Compound; Space group; Case; Theory; Remark; Result; measured
Na5FCl4; I4/mmm; -; PBEsol; -; volume 22 Å³ per atom; -
In3CdCo4; P4/mmm; fixed Co4ZnIn3 cell; PBEsol; -; "density of states within about 0.2 eV of the Fermi level 0.578 states/eV per atom; shear modulus (Hill average) 79.01 GPa; Young's modulus (Hill average) 208.7 GPa; elastic constant C11 247.5 GPa; elastic constant C12 172.8 GPa; elastic constant C13 161.3 GPa"; -
CdClI; P2_1/m; -; TASK; -; hole mass (harmonic mean over directions) 0.829 m_e; -
LiCu2Sc3; P4/mmm; -; HSE06; -; formation energy -0.1 eV per atom; -
TiCr2NiO6; R3; -; r2SCAN; doubtful; electron effective mass 4.01 electron masses; -
Hg3MgS4; R3m; -; HSE06; -; "lattice constant a 4.153 Å; lattice constant c 40.49 Å; density 6.214 g/cm³; mean distance to the nearest neighbour 2.523 Å; shortest distance from Mg to its first shell of neighbours 2.451 Å; longest distance from Mg to its first shell of neighbours 2.493 Å"; -
Co3Ge2; P4/mmm; -; PBEsol; -; formation energy -0.1 eV per atom; -
pyrochlore Sc2Si2O7; -; applied [001]–[110] shear of +2.25%; PBEsol; doubtful; electron effective mass 1.81 electron masses; -
CaF2-type CoSi2; -; -; SevenNet-0 (machine-learned potential); -; "shear modulus (Hill average) 12.65 GPa; Young's modulus (Hill average) 36.91 GPa; elastic constant C11 160.4 GPa; elastic constant C12 148.2 GPa; elastic constant C44 20.49 GPa; Poisson's ratio (Hill average) 0.460"; Young's modulus = 160 GPa, C11 = 225 GPa (single crystal, 298 K, ultrasonic), C12 = 138 GPa (single crystal, 298 K, ultrasonic), C44 = 84 GPa (single crystal, 298 K, ultrasonic)
BaKTeF; P4/nmm; -; PBEsol; doubtful; hole mass (harmonic mean over directions) 1.034 m_e; -
C7H6N4O; P-1; -; DD-r2SCANH; -; computed smallest direct gap 4.619 eV; -
Mo2Cr4NbTa; P-4m2; -; r2SCAN; -; density of states within about 0.2 eV of the Fermi level 0.539 states/eV per atom; -
Ga2NiHf6; P-62m; -; r2SCAN; -; "lattice constant a 7.696 Å; lattice constant c 3.345 Å; density 12.28 g/cm³; mean distance to the nearest neighbour 2.739 Å; shortest distance from Hf to its first shell of neighbours 2.562 Å; longest distance from Hf to its first shell of neighbours 3.345 Å"; -
ScBiH2ClI3; P3m1; -; r2SCANh; -; computed smallest direct gap 1.895 eV; -
Ga2Hf2C; R-3m; -; HSE06; -; formation energy -0.6 eV per atom; -
AgLi3Sr4Te4F4; I-42m; -2% axial strain in the [110] direction; CAM-B3LYP; -; computed band gap 6.1 eV; -
Pb4As2O; I4mm; fixed Ba4As2O cell; PBEsol; -; "mean distance to the nearest neighbour 2.613 Å; mean distance from the Pb site to its first shell of neighbours 2.557 Å"; -
rhombohedral BiAlO3; R3c; +0.5% biaxial strain in the (11-20) plane; DD-r2SCANH; -; computed band gap 4.8 eV; -
NiPb2O3F; P4/nmm; -; r2SCAN; -; formation energy -1.4 eV per atom; -
LaBiO2; R-3m; -; HSE06; doubtful: it includes the strain energy of another functional's geometry; formation energy -2.4 eV per atom; -
AuIn2; Fm-3m; +5.4% shear strain between [001] and [110]; HISS; -; shear stress 1.135 GPa; -
B2 IrAl; Pm-3m; at 16 GPa; r2SCAN; without LO-TO splitting; highest zone-center phonon 335 cm⁻¹; -
Al2NiCo3; Cm; -; TM; doubtful: it includes the strain energy of another functional's geometry; formation energy -0.2 eV per atom; -
Na2FeC5N6H4O3; Pnnm; under biaxial strain of -2% in the (001) plane; MS1; -; computed band gap 2.5 eV; unstrained Na2FeC5N6H4O3 (Pnnm): optical gap = 2.45 eV (single crystal, along a, 100 K, polarized absorption)